We ran LDA on In2S3 (R-3m) (-1.5% (0001) biaxial strain) and found that its strain-induced change in total energy is 4.679 meV per atom and its average in-plane normal stress (+ tensile, − compressive) is -2.393 GPa.

When Ba2LaSbO6 (Fm-3m) is calculated with PBE, the modulus of rigidity (Hill average) is 53.00 GPa, the Hill-averaged Young's modulus is 138.4 GPa, the elastic stiffness constant C11 is 230.0 GPa, the elastic stiffness constant C12 is 62.83 GPa and the elastic stiffness constant C44 is 38.73 GPa.

When a sheet of PtAsF (+3% uniaxial strain in its plane, at right angles to a shortest lattice vector) is calculated with r²SCAN (remark: without LO-TO splitting), the highest-frequency Γ mode without LO–TO splitting is 344 1/cm.

When NaAg2PS4 (I-42m) is calculated with RPBE (remark: doubtful: it includes the strain energy of another functional's geometry), the ΔEf is -0.3 eV atom⁻¹.

We ran PBEsol on Cu2OSe (R-3m) and found that its average volume per atom is 12 Å³ per atom.

We ran PBEsol on Si3GeAs4SeO (P1) and found that its crystallographic density Dx is 3.988 g/cm3, its ⟨dNN⟩ is 2.139 Å, its lattice constant a is 6.186 Å, its unit-cell edge length b is 6.406 Å, its c-axis lattice parameter is 6.413 Å and its ⟨dNN⟩ (As site, 3-fold coordination) is 2.391 Å.

When GdRu3 (Pm-3m) is calculated with PBEsol, the electronic DOS in a window of about ±0.2 eV centered on the Fermi energy is 1.292 states/eV per atom, the average vF is 4.028 10⁵ m/s, the spin polarisation in the vicinity of the Fermi level is 26.39 % and the maximum atom-resolved spin moment is 6.709 μ_B.

We ran PBEsol on BaPbTi2O6 (P4/mmm) (under an applied pressure of 15 GPa) (remark: without LO-TO splitting) and found that its highest-frequency Γ mode without LO–TO splitting is 773 1/cm.

When ZnCdSn2O6 (Cm) (-1.5% [001] uniaxial strain) is calculated with PBE, the average electron effective mass is 0.21 m_e.

We ran rev-vdW-DF2 on MnVTe4 (P-6m2) and found that its crystallographic density Dx is 6.827 g/cm3, its ⟨dNN⟩ is 2.681 Å, its lattice constant a is 3.614 Å, its c-axis lattice parameter is 13.26 Å and its ⟨dNN⟩ (Mn site, 6-fold coordination) is 2.655 Å.

We ran PET-OMat-S+D3(BJ) (machine-learned potential) on AuCuSc2O4 (P-6m2) (under an applied pressure of 9 GPa) and found that its average volume per atom is 13 Å³ per atom.

We ran HSE06 on AgCuGa2Se4 (I-4) and found that its calculated minimum direct energy gap is 1.298 eV.

We ran PBE+D3 on BiSb (P21/m) (-2% uniaxial strain along [001]) and found that its average volume per atom is 33 Å³ per atom.

We ran PBEsol on TiSeN2S (I-4m2) and found that its average volume per atom is 14 Å³ per atom.

When PdNi3GeSi3 (Pm) (+2% (100) biaxial strain, out-of-plane dimension fixed) is calculated with r²SCAN, the ⟨dNN⟩ is 2.329 Å, the min. Ge–1NN distance is 2.432 Å and the maximum first-shell Ge–neighbour separation r_max is 2.751 Å.

When ScTaMo2 (P2/m) (-1% (001) biaxial strain) is calculated with PBE, the average volume per atom is 17 Å³ per atom.

When HfZrS3Se (P3m1) (+3.6% (0001) biaxial strain, out-of-plane dimension fixed) is calculated with PBE+D3(BJ), the lowest optical phonon frequency at Γ (imaginary shown as negative) is 23.21 1/cm.

We ran PW91 on rock-salt ScN (Fm-3m) (+3.6% biaxial strain in the (001) plane) and found that its strain-induced change in total energy is 34.95 meV per atom and its average in-plane normal stress (+ tensile, − compressive) is 12.53 GPa.

When ZnTe is calculated with MACE-MPA-0 (machine-learned potential), the average volume per atom is 30 Å³ per atom. Measurements on it find a volume of 28.22 Å³/atom (diffraction).

We ran PET-OMat-S (machine-learned potential) on In2AlSbAs2 (I-4m2) (-1% biaxial strain in the (001) plane) and found that its average volume per atom is 29 Å³ per atom.

When delta-AuSn (+1% [11-20] uniaxial strain) is calculated with LAK, the average volume per atom is 25 Å³ per atom. Experimentally, unstrained AuSn (P63/mmc) has a volume of 22.35 Å³/atom (diffraction).

When NiCuAl2 (P4/mmm) is calculated with MACE-MPA-0 (machine-learned potential), the lowest optical phonon frequency at Γ (imaginary shown as negative) is 133.7 1/cm.

When Cu3BiS3 (P212121) (-3.6% biaxial strain in the (100) plane) is calculated with PBE, the average volume per atom is 19 Å³ per atom. Experiment gives unstrained Cu3BiS3 (P212121) a volume of 19.26 Å³/atom (diffraction).

We ran LDA on Sc3InN4 (Cmmm) (remark: without LO-TO splitting) and found that its highest-frequency Γ mode without LO–TO splitting is 635 1/cm.